First-principles data

At the r2SCAN, harmonic level, ZnIn2SnO6 (R3) shows a phonon cutoff frequency from r2SCAN of 653 1/cm, an ω_min at cell-doubling q-points (r2SCAN, negative if imaginary) of 83 1/cm, a first phonon band gap edge ratio from r2SCAN (upper/lower, 1 when there is no gap) of 1.04, an RMS displacement of In along one axis at 0 K (r2SCAN) of 0.0327 Å, a r2SCAN In-projected mean phonon frequency ⟨ω⟩ of 174 1/cm and an indium mean force constant ⟨F⟩ calculated with r2SCAN of 266 N/m.
At the r2SCAN+rVV10 level, C15b HfNi5 shows a ρ_calc of 10.93 g/cm3, a ΔE vs. competing phases of 22 meV per atom, an E_coh per atom of 5.52 eV atom⁻¹ and a Fermi-level density of states of 0.72 per eV per atom.
According to Boltzmann equation in r2SCAN, P2Sn2Sr (R-3m) (remark: without scattering by electrons) has a κL anisotropy (max/min) at room temperature from the r²SCAN phonon BTE of 2.07, a smallest principal value of the lattice thermal conductivity tensor at room temperature from r²SCAN with van der Waals interactions of 3.71 W/(m·K) and a mean κ_lat at room temperature obtained by solving the phonon Boltzmann equation with r2SCAN force constants of 6.34 W/(m·K).
According to r2SCAN, from the optical spectrum, Pd2Si3Y3 (Cmcm) has a ħω_p (Drude) of 2.58 eV.
At the r2SCAN+rVV10, harmonic level, La3RuAg (Pnma) shows a lowest zone-centre optical mode frequency calculated with r2SCAN (negative if imaginary) of 25 1/cm, a highest q = 0 phonon frequency from the analytic part of the r2SCAN dynamical matrix of 150 1/cm, an ω_min at cell-doubling q-points (r2SCAN, negative if imaginary) of 16 1/cm, a r²SCAN minimum phonon frequency (negative if imaginary, otherwise set to 0) of 0 1/cm, a phonon cutoff frequency from r2SCAN of 154 1/cm and a mean phonon wavenumber at the r²SCAN level of 83 1/cm.
At the r2SCAN with the gap of HSE06, with independent particles level, chalcopyrite As2SiZn shows an imaginary refractive index k of the film at 193 nm of 2.75 and a n_film(193 nm) of 1.76.
According to DFT-r2SCAN, Ag2CdGeS4 (Pna21) has a bulk modulus K of 59 GPa.
At the DFT-HSE06 level, MgO3V (Cmcm) shows a Heyd–Scuseria–Ernzerhof (HSE06) bulk modulus B of 121 GPa, a modulus of rigidity from HSE06 of 39 GPa and an elastic modulus E at the HSE06 level of 106 GPa.
At the r2SCAN, from the optical spectrum level, CTiZr (C2/m) shows a ħω_p (Drude) of 3.35 eV.
According to DFT-r2SCAN, wurtzite GaP has a LTC in the direction of easiest heat flow at room temperature from the phonon Boltzmann equation at the r2SCAN level of 111.47 W/(m·K) and a r2SCAN gain in phonon thermal conductivity at room temperature with all elements monoisotopic of 10.2 %.
According to r2SCAN, for the best-conducting or the mean polarisation, L21 Co2MnSb has a lowest plasmon energy (best-conducting or mean polarization) of 1.26 eV.
At the r2SCAN+rVV10 level, ILa5SbTe3 (I4mm) shows a ρ_calc of 6.50 g/cm3, a ΔE vs. competing phases of 31 meV per atom, an E_coh per atom of 4.95 eV atom⁻¹ and a Fermi-level density of states of 0.64 per eV per atom.
According to DFT-r2SCAN, hexagonal close-packed Os has a ρ_calc of 22.54 g/cm3, a ΔE vs. competing phases of 1 meV per atom, an E_coh per atom of 8.12 eV atom⁻¹ and a Fermi-level density of states of 0.58 per eV per atom. In experiments on Os (P63/mmc), the density is 22.6 g/cm³ (hcp, 293 K) and the cohesive energy is 791 kJ/mol (atomisation enthalpy).
According to r2SCAN+rVV10, a (10-14)-oriented ordered Hg0.5Zn0.5Se0.5S0.5 surface (R3m) has an E_surf of 0.51 J m-2.
According to HSE06+D3, As4CdIn2Sn (I-42m) has a theoretical lowest direct bandgap of 0.51 eV, a theoretical E_gap with SO coupling of 0.41 eV, a ρ_calc of 5.80 g/cm3 and a ΔE vs. competing phases of 2 meV per atom.
At the DFT-r2SCAN level, CuGaGeS4 (I-4) (remark: without LO-TO splitting) shows a highest phonon wavenumber at q = 0 (without LO–TO splitting) of 381 1/cm.
According to Meep, on r2SCAN, Ta (Im-3m) has a wire-grid polarisation extinction ratio for 193 nm light of 20.9 dB and a wire-grid polarizer transmittance at 193 nm of 47 %.
According to r2SCAN+U, Mg6VO8 (Fm-3m) has a modulus of rigidity of 95 GPa and a modulus of elasticity of 235 GPa.
At the DFT-r2SCAN level, a (111)-oriented BMoTi surface (Cmcm) shows a WF of 4.50 eV.
According to DFT-PBEsol, CaNiP2O7 (P-1) (temperature: 300) (remark: without scattering by spins) has a maximum directional κ_lat at room temperature from the phonon BTE with PBEsol force constants of 2.37 W/(m·K), a PBEsol-BTE mean phonon thermal conductivity at room temperature neglecting phonon-isotope scattering of 2.01 W/(m·K), a lattice thermal conductivity along the a axis at room temperature from the Boltzmann transport equation with the PBEsol functional of 1.93 W/(m·K), a κph,b (300 K, PBEsol BTE) of 2.35 W/(m·K) and a PBEsol phonon thermal conductivity in the c direction at room temperature from the Boltzmann transport equation of 1.76 W/(m·K).
At the rev-vdW-DF2 level, baddeleyite-type NOTa shows a theoretical energy band gap of 1.90 eV. As measured, it has a band gap of 2.4 eV (powder, diffuse reflectance).
At the DFT-HSE06 level, NiO4S (Pnma) (temperature: 300) (remark: without scattering by spins) shows a largest principal value of the lattice thermal conductivity tensor at room temperature (HSE06, phonon BTE) of 2.83 W/(m·K), a directionally averaged lattice thermal conductivity κL of the isotopically pure crystal at room temperature from the HSE06 phonon BTE of 2.28 W/(m·K), an aa component of the lattice thermal conductivity tensor at room temperature (phonon Boltzmann equation, DFT-HSE06) of 2.83 W/(m·K), a κph,b (300 K, HSE06 BTE) of 2.04 W/(m·K) and a BTE-predicted c-direction phonon thermal conductivity κph at room temperature in HSE06 of 1.90 W/(m·K).
At the DFT-r2SCAN level, CuO2Ti4 (Cmcm) (wavelength: 633, thickness: 10) shows a plasma energy (minimum over polarisation directions) of 2.70 eV, an intermediate-to-maximum principal plasma frequency ratio of 0.80, a reflectance at 633 nm of 54 %, a −ε1/ε2 at 633 nm of 0.00, a L* of 79 and an a* (redness/greenness) of -1.
At the DFT-r2SCAN level, Co3DySi2 (Imma) shows an E_form of -0.62 eV atom⁻¹.
At the r2SCAN+U level, CrMn3O16P4 (P-1) (temperature: 300) shows a r2SCAN+U BTE 4ph share of heat-carrying phonon scattering at room temperature of 12.2 % and a r2SCAN+U BTE phonon MFP at 50% thermal conductivity accumulation at room temperature of 19.1 nm.
According to HSE06+D3, As4HgIn4Se (R3m) has an atomic volume of 27.5 Å³ per atom.
According to DFT-r2SCAN, Pd3Sn4 (C2/m) has a modulus of rigidity of 36 GPa and a modulus of elasticity of 97 GPa.
According to HSE06+D3, Pb2Bi2Se5 (P-3m1) has a theoretical lowest direct bandgap of 0.71 eV, a ρ_calc of 8.23 g/cm3 and a ΔE vs. competing phases of 3 meV per atom.
At the DFT-r2SCAN level, the (411) surface of Hf5Ge3 (I4/mcm) shows a WF of 3.82 eV.
At the r2SCAN+rVV10 level, a (110)-oriented Li2Se3Si surface (Cc) shows an E_surf of 0.43 J m-2.
According to DFT-r2SCAN, a (013)-oriented AlMgSi surface (Pnma) has a WF of 3.84 eV.
At the AMSET without the carriers' screening of phonons (r2SCAN's bands fitted to HSE06's, with spin-orbit coupling) level, chalcopyrite AgInTe2 shows an AMSET carrier mobility at an n-type doping level of 10¹⁹ cm⁻³ and T = 600 K of 279 cm²/Vs.